Computed values

According to GGA-PBE, Mn2SeSO8 (Amm2) (spins alternating (100) planes) has a volume of 13.1 Å³ per atom. At the r²SCAN level, SrPbTi2O6 (P4/mmm) (at 9 GPa) shows a volume of 11.6 Å³ per atom. At the GGA-PBE level, Mg3AsH3 (No. 221) shows a volume of 17.2 Å³ per atom. According to GGA-PBE, TiVSiGe (No. 25) (+1.2% isotropic strain within the (001) plane) has a volume of 15.0 Å³ per atom. According to GGA-PBE, CsCdF3 (caesium cadmium fluoride) (No. 221) has a volume of 19.1 Å³ per atom. At the DFT-LDA level, Ba2TiNbO6 (No. 123) (+2% isotropic strain within the (001) plane) shows a volume of 13.2 Å³ per atom. According to rigid-ion Morse (force field), ZrO2 (zirconium(IV) oxide) (No. 61) has a volume of 13.3 Å³ per atom. Measurements on ZrO2 (P21/c) find a volume of 11.88 Å³/atom (diffraction). According to PET-MAD-S 1.6 (machine-learned potential), Ti2TaCu3 (No. 156) has a volume of 14.7 Å³ per atom.